Calculated properties

GW (G0W0 from PBE) predicts that Ga4TeSe3 in P3m1, No. 156 has a theoretical bandgap of 1.20 eV.
PBE gives LaYCuO4 in Aem2, No. 39 a theoretical bandgap of 0.00 eV.
GW (G0W0 from PBE) gives AlN in P63/mmc, No. 194 (3 GPa) a theoretical bandgap of 3.13 eV. As measured, AlN (2H wurtzite, P63mc) at ambient pressure has a band gap of 6.3 eV (direct).
PBE0 gives Sr2ZrSnO6 in I4/m, No. 87 a theoretical bandgap of 6.58 eV.
HSE06 predicts that HfSe2 in Pa-3, No. 205 has a theoretical bandgap of 0.59 eV. In the lab, HfSe2 (1T octahedral layered, P-3m1) shows a band gap of 1.13 eV.
r2SCAN gives beta-Ga2O3 in C2/m, No. 12 (+1.2% biaxial strain parallel to (001)) a theoretical bandgap of 2.79 eV. Experimentally, unstrained Ga2O3 (C2/m) has a band gap of 4.9 eV (direct).
r2SCAN gives RuIrO4 in P-421m, No. 113 (+3% equibiaxial strain in (110), other strain components zero) a theoretical bandgap of 0.00 eV.
PBE gives RuCo3Si8 in R-3m, No. 166 (7.5 GPa) a theoretical bandgap of 0.00 eV.
PBEsol gives ScMoAs2 in P-6m2, No. 187 (7.5 GPa) a theoretical bandgap of 0.00 eV.
HSE06 gives Bi3Sb3Te4Se2 in P3m1, No. 156 (remark: doubtful: the step to a band edge, which was taken from another method's bands, may not hold here) a theoretical bandgap of 0.41 eV.
HSE06 predicts that cubic PbHfO3 in Pm-3m, No. 221 has a theoretical bandgap of 3.54 eV. Experimentally, PbHfO3 (perovskite, Pbam) has a band gap of 3.4 eV (optical measurement).
PBEsol gives Sn4S7Se in P3m1, No. 156 a theoretical bandgap of 0.74 eV.
LAK predicts that LiPd7 in Fm-3m, No. 225 has a theoretical bandgap of 0.00 eV.
PBEsol predicts that Mo3Ru6Co in P3m1 has a theoretical bandgap of 0.00 eV.
r2SCANh gives In2AsSb in P3m1, No. 156 (remark: doubtful: the k-mesh, or the interpolation on it, may be too coarse) a theoretical bandgap of 0.22 eV. Measurements on InAs0.50Sb0.50 (alloy, zinc blende, F-43m) find a band gap of 0.11 eV (film, 5 K, magneto-infrared transmission).
MS2 gives Ga2AlSbAs2 in Cm, No. 8 a theoretical bandgap of 0.96 eV.
MS2 gives Pd in Fm-3m (-2% biaxial strain in the (001) plane) a theoretical bandgap of 0.00 eV. In the lab, unstrained Pd (Fm-3m) shows a band gap of 0 eV (a metal, no gap).
r2SCAN predicts that MgZnO2 in R3m, No. 160 (-1.2% biaxial strain parallel to (0001)) has a theoretical bandgap of 2.24 eV. When Mg0.5Zn0.5O (alloy) is measured, the band gap is 4.5 eV (film).
revTPSS predicts that HfZr2TiO8 in I-4 has a theoretical bandgap of 3.52 eV.
HSE06@PBE gives Ba2H3NSe6 in P-62m, No. 189 a theoretical bandgap of 0.77 eV.
PBEsol gives ZnGeN2 in P3m1, No. 156 (lattice fixed to that of ZnSiN2) a theoretical bandgap of 0.00 eV. In the lab, ZnGeN2 (Pna21) shows a band gap of 3.4 eV (vapor-liquid-solid grown, photoluminescence).
HSE06@PBE predicts that GeSnO4 in I41md, No. 109 has a theoretical bandgap of 2.50 eV.
PBE0@PBE predicts that HfGeO4 in P-4m2, No. 115 has a theoretical bandgap of 3.11 eV.
GW (G0W0 from PBE) predicts that PbGeI4 in C2/m, No. 12 has a theoretical bandgap of 1.62 eV.